formula, symmetry, system, functional, remark, top optical phonon [cm-1], lab value
TiO2-B, -, at 6 GPa, PET-OMat-S (machine-learned potential), without LO-TO splitting, 857, "TiO2 (C2/m): highest zone-centre phonon = 857 cm⁻¹ (nanostructure, Raman spectroscopy)"
monoclinic Hf2ZrTiS8, "P2/m, monoclinic", "ε = +4.5% along [010], all other strain components zero", PBE+D3(BJ), without LO-TO splitting, 333, -